* CrTe$_2$ (chromium ditelluride) (space group C2/m): rev-vdW-DF2 volume 25.2 Å³/atom
* Hg$_3$S$_2$Se (space group R3m): MACE-MPA-0 (machine-learned potential) volume 28.4 Å³/atom
* CuGe$_2$As$_3$ (space group Cc): r²SCAN volume 22.0 Å³/atom
* Ge3Sn4 (space group P-3m1): PBEsol volume 24.2 Å³/atom
* LiZnSeH (space group R$\bar{3}$m): r²SCAN volume 16.0 Å³/atom
* Al$_2$GeSe (space group I$\bar{4}$2d): SevenNet-0 (machine-learned potential) volume 23.8 Å³/atom
* Ta$_3$Cr$_2$Mo$_4$ (space group P$\bar{3}$m1), +1.5% strain applied along the [1$\bar{1}$00] axis: HSE06 volume 15.4 Å³/atom
* TaW2 (space group P63/mmc): MACE-MPA-0 (machine-learned potential) volume 17.2 Å³/atom
* TiAu$_3$ (space group Pm$\bar{3}$m): PBEsol volume 17.0 Å³/atom
* Hg$_2$SiSe$_4$ (space group I$\bar{4}$2m): SG4 volume 27.2 Å³/atom
* Pt$_3$FePdNi$_3$ (space group P4mm): r²SCAN volume 13.2 Å³/atom
* HfZrGeO$_6$ (space group I4mm): PBEsol volume 10.3 Å³/atom
* ordered In$_{0.75}$Ga$_{0.25}$S (space group Cm), -2% (100) biaxial strain: rev-vdW-DF2 volume 24.8 Å³/atom
* ZrTi$_6$Sn$_4$ (space group R$\bar{3}$m): PET-MAD-S 1.6 (machine-learned potential) volume 19.3 Å³/atom
* ZnGa$_2$SnN$_4$ (space group Pm): LAK volume 12.9 Å³/atom
* Ag$_2$HgSiSTe$_3$ (space group Cm): HSE06 volume 29.8 Å³/atom
* C18H10F6 (space group P-1), at 4 GPa: rVV10 volume 8.5 Å³/atom; vs experiment: C18H10F6 (P-1) at ambient pressure: volume 10.45 Å³/atom (183 K, diffraction)
* ordered ZnS$_{0.5}$Te$_{0.5}$ (space group R3m): PET-OMAD-S (machine-learned potential) volume 23.5 Å³/atom
* VPt$_3$Zn$_2$ (space group P4/mmm): PBEsol volume 13.9 Å³/atom
* NaAlSiTe$_4$ (space group I$\bar{4}$): r²SCAN volume 35.1 Å³/atom
* Ba4Pt (space group Pm-3m), -0.75% biaxial strain in the (001) plane: PBEsol volume 47.9 Å³/atom
* PbHgTe$_2$ (space group C2/m), ordered, space group C2/m: MACE-MPA-0 (machine-learned potential) volume 34.0 Å³/atom
* Ti2NbGe2 (space group P4/mbm): MACE-MPA-0 (machine-learned potential) volume 16.1 Å³/atom
* ordered Si$_{0.2}$Ge$_{0.8}$ (space group R$\bar{3}$m), under an applied pressure of 4.5 GPa: PET-OMat-S (machine-learned potential) volume 21.7 Å³/atom
* KAsF$_4$ (space group Pmn2$_1$): PBEsol volume 14.5 Å³/atom
* C$_{10}$H$_6$Te$_2$ (space group P$\bar{1}$), under an applied pressure of 0.5 GPa: HSE06+D3 volume 12.5 Å³/atom; vs experiment: C10H6Te2 (P-1) at ambient pressure: volume 13.11 Å³/atom (298 K, diffraction)
* chalcopyrite AGS (space group I$\bar{4}$2d): vdW-DF-C09 volume 21.5 Å³/atom; vs experiment: volume 21.30 Å³/atom (diffraction)
* La$_2$Pt$_5$Si$_2$ (space group P4/mmm): PBEsol volume 18.1 Å³/atom
* Bi$_3$SbTe$_6$ (space group R3m): rev-vdW-DF2 volume 34.2 Å³/atom
* Co$_2$CuAl$_4$ (space group C2/m): PET-OMat-S (machine-learned potential) volume 13.6 Å³/atom
* TiWIrCu (space group Pm): r²SCAN volume 14.5 Å³/atom
* Cd$_7$Se$_6$Te (space group C2/m): PBEsol volume 23.1 Å³/atom